Calculated properties

- Mn5Si3-type Ti₅Si₃: MS2 spin moment of titanium 0.00 Bohr magnetons
- dhcp La: rev-vdW-DF2 spin moment of lanthanum 0.00 Bohr magnetons
- rock-salt LiF: r2SCAN+D4 ΔHf -3.19 eV/atom; vs measured: formation enthalpy -613.4 kJ/mol (298 K)
- spinel CdCr₂O₄ [Fd-3m]: HSEsol (remark: in its own antiferromagnetic order) magnetic moment 0.00 μB/atom
- monoclinic Ca₃ZrSi₂O₉ [P2₁/c]: r2SCANh theoretical band gap Eg 6.14 eV
- V₂CAs MAX phase: PBE+U unit-cell parameter a 3.134 Å, c-axis lattice parameter 11.787 Å; vs measured: a = 3.111, c = 11.39 Å (293 K, powder XRD)
- Cs2MgSn3Se8 [P212121]: DFT-PBE theoretical minimum direct energy gap 1.34 eV; vs measured: band gap 1.92 eV (orthorhombic)
- monoclinic Ga₄SnSe₇ [Pc], structure relaxed with r2SCAN+rVV10: G0W0 from PBE theoretical band gap Eg 2.76 eV; vs measured: band gap 2.55 eV (monoclinic, single crystal)
- hexagonal Lu₅Sn₃ [P6₃/mcm]: PET-OMat (a learned potential that was trained on PBE), at its own relaxed structure and not DFT's volume 26.5 Å³ per atom
- Na2ZnGe2S6 [Cc]: HSEsol theoretical minimum direct energy gap 3.49 eV; vs measured: band gap 3.25 eV
- antifluorite Na₂O: PBE+D3 theoretical band gap Eg 2.11 eV
- layered perovskite Sr2RuO4 [I4/mmm]: MS2 theoretical band gap Eg 0.00 eV
- trigonal FeBr₂ [P-3m1]: DFT-HSE06 volume 29.4 Å³ per atom; vs measured: volume 25.63 Å³/atom (293 K, diffraction)
- rhombohedral Sc₃CrO₆ [R-3]: revPBE spin moment of chromium 2.42 Bohr magnetons
- triclinic K₂Mo₂O₇ [P-1]: PBE0 unit-cell parameter a 7.031 Å, unit-cell parameter b 7.301 Å, c-axis lattice parameter 7.650 Å, interaxial angle alpha 81.43 °, β angle 69.25 °, γ 86.09 °
- monoclinic Pb₃Bi(PO₄)₃ [Cc], r2SCAN-optimized structure: r2SCAN with independent particles and HSE06's gap, where absorption reaches 1 per μm theoretical optical bandgap 5.14 eV